MnAsO4·H2O (C2/c): theory against experiment

### Volume
| source | value | notes |
|---|---|---|
| r2SCAN+U | 10.68 Å³/atom | calculated |
| r2SCAN+U+rVV10 | 10.46 Å³/atom | calculated |
| GGA-PBEsol | 10.57 Å³/atom | calculated |
| r²SCAN | 10.65 Å³/atom | calculated |
| r2SCAN+rVV10 | 10.44 Å³/atom | calculated |
| expt. | 9.94 Å³/atom | 4 K, diffraction |